Simulation summary

We ran PET-MAD-S 1.6 (machine-learned potential) on orthorhombic Hg$_{3}$ZnS$_{2}$Te$_{2}$ [Pmm2, no. 25] (on the lattice of Cd3ZnS2Te2) (remark: without LO-TO splitting) and found that its maximum zone-center phonon frequency (no LO-TO splitting) is 253 cm-1.

When LaOI [P4/nmm] is calculated with BEEF-vdW, the atomic volume is 29 Å³/atom. Measurements on LaOI (P4/nmm) find a volume of 26.12 Å³/atom (diffraction).